Computed values

crystal	space group	case	method	calculated bandgap [eV]	measured
ordered Sc₀.₆In₀.₄N	Immm, no. 71	+3% (100) biaxial strain, out-of-plane dimension fixed	PBEsol	0.82	-
B2 In1 N4 Sc1	I4̄2m, no. 121	with the lattice vectors of InGaB₂N₄	DD-r2SCANH	3.36	-
Te4 Ti3	C2/m, no. 12	at 1.5 GPa	r2SCAN	0.00	-
Sc3 Te4	I4̄3d, no. 220	-	HISS	0.00	-
C₁₂H₁₂S₄	P2₁/c, no. 14	at 3 GPa	HSE06+D3(BJ)	2.02	-
Br6 Ga1 Rb1	P1, no. 1	-	GW (G0W0 from r2SCAN)	5.06	-
Ca1 S2	Pna2₁, no. 33	-	HSE06+D3(BJ)	3.22	-
BaIn4P2	C2/m	-	HSE06	0.00	-
beta-Li3N	P63/mmc	+1.5% shear strain between [11-20] and [1-100]	HSE06	2.28	unstrained Li3N (hexagonal alpha-Li3N, P6/mmm): band gap 2.18 eV (single crystal, optical measurement)
Ti8Cr	I4/mmm	-	HSEsol	0.00	-
Ag1 Al1 Se4 Sn1	I4̄, no. 82	-	HSE06	2.18	Ag1 Al1 Se4 Sn1 (tetragonal): band gap 1.85 eV
Au3AsSSe3	Cm	-	HSE06	0.00	-